LiAgCl2 (lithium silver chloride) (space group R3m), (11-20) facet, d_slab = 6.0 Å by LDA -> calculated Eg^dir 2.885 eV
BiSb3Se6, ultrathin sheet by LDA -> valence band maximum below the vacuum level 5.72 eV
GaAlAsSb (11-20) surface (space group P3m1), d_slab = 8.4 Å by PBE -> valence band maximum below the vacuum level 5.05 eV
Rb2PbO3 (rubidium lead oxide) (space group Cmc2_1), Sn(Pb), 1-in-6 replacement by PBE -> calculated widest band gap in the vicinity of the Fermi level 1.389 eV, calculated E_gap (HOMO-LUMO) 1.389 eV
InGa3P3As (space group P1) by revTPSS -> orientationally averaged effective hole mass (harmonic average) 0.171 m0
BiSbTe3 (space group P2/m), ultrathin sheet, 1L nanosheet by revPBE+D3(BJ) -> calculated Eg^dir 1.039 eV
KRbMg4As2S2 (space group C222) by PBEsol (remark: doubtful: it includes the strain energy of another functional's geometry) -> enthalpy of formation -0.78 eV atom⁻¹
Nb2WMo3S6Se6 (space group P-62m) by LDA (remark: doubtful: it includes the strain energy of another functional's geometry) -> enthalpy of formation -1.03 eV atom⁻¹
MgO (space group Fm-3m), (001) surface, 17.0 Å film by PBE -> EA 1.59 eV [expt.: MgO (Fm-3m): electron affinity = 0.85 eV]
ordered Sn1.5Ge0.5C (space group P3m1), N(C) (site 2 of 2), 25% N substitution by PBE -> density of states within about 0.4 eV of the Fermi energy 0.242 states/eV per atom
ordered Hf0.25Zr0.75O2 (space group I-42m), F(O) (next to 1 Hf and 1 Zr), 1-in-16 replacement by PBE -> unit cell dimension a 5.185 Å, lattice parameter c 10.40 Å, average distance from the dopant site to its 2 nearest neighbors 2.232 Å, change in cell volume per atom 0.834 %
ordered W0.5Mo0.5S2 (space group P-6m2), Cu(i)⁰, +3% biaxial strain in the (0001) plane, 24-atom supercell by PBE+D3(BJ) -> largest displacement of a host atom 0.202 Å
Ta4RuNi intermetallic (space group I422), (100) facet, d_slab = 12.5 Å by PBE -> average nearest-neighbor distance 2.586 Å, film thickness t from the outermost nuclear positions 10.59 Å, smallest interatomic separation 2.511 Å
RuNiGaAl (space group P4mm), (110) surface, 8.4 Å film by PET-OMat-S (machine-learned potential) -> surface energy 1.60 J m⁻²
ordered Mg0.5Zn0.5O (space group R-3m), V(O)⁰, pure-element reservoirs, 28-atom supercell by MACE-MPA-0 (machine-learned potential) -> ΔEf 5.72 eV
beta-tin Si by SCC-DFTB (tight binding) -> volume 16.6 Å³/atom [expt.: Si (Fd-3m): volume = 20.02 Å³/atom (300 K, diffraction)]
HfSSe (space group P3m1), ultrathin sheet, 5L by LDA (remark: doubtful: the gap is so narrow that the bands may be crossed or inverted) -> calculated Eg^dir 0.969 eV
NiVTe4 (nickel vanadium telluride) (space group P2_1/m), (010) facet, d_slab = 5.4 Å by PBE (remark: doubtful: it includes the strain energy of another functional's geometry) -> surface energy 0.36 J m⁻²
Hf2Zr2S5Se3, ultrathin sheet by PBEsol -> orientationally averaged effective hole mass (harmonic average) 0.187 m0
calcite-type InBO3 (space group R-3c), N substituting for O, 4.17% N by r2SCAN -> unit cell dimension a 4.862 Å, lattice parameter c 15.54 Å, mean distance between the dopant and the closest atom 1.453 Å, change in cell volume per atom 0.572 %
CaCu2Si2 (calcium copper silicide) (space group I4/mmm), (100) facet, d_slab = 6.1 Å by PBE -> surface energy 1.20 J m⁻²
TiO2-II, F(O), 1-in-16 replacement by PBE -> substitution energy E_sub -0.11 eV
Hf2ZrTiO8 (hafnium zirconium titanium oxide) (space group Pmm2), N(O) (site 6 of 8), 12.5% N substitution by PBE -> unit cell dimension a 3.964 Å, unit-cell edge length b 4.033 Å, lattice parameter c 10.39 Å, average distance from the dopant site to its 3 nearest neighbors 2.115 Å, change in cell volume per atom 1.410 %
Th2Ga intermetallic (space group I4/mcm), V(Th)⁰, 24 atoms/cell by r2SCAN -> mean radial displacement of the defect's first coordination shell (positive outward) -0.023 Å, largest displacement of a host atom 0.366 Å